crystal, space group, case, functional, V/N [Å3/atom], experiment
tetragonal Co5Al2In, "I4/mmm, No. 139", -, GGA-PBEsol, 12.0, -
orthorhombic NiMn, "Pmmn, No. 59", -, GGA-PBEsol, 10.3, NiMn (P4/mmm): volume 11.89 Å³/atom (diffraction)
tetragonal MgZn2S3, "I-4m2, No. 119", pressure: 2 GPa, r2SCAN meta-GGA, 20.0, -
LaHfNbO6, P-31c, -0.5% biaxial strain in the (0001) plane, r2SCAN-L, 14.2, -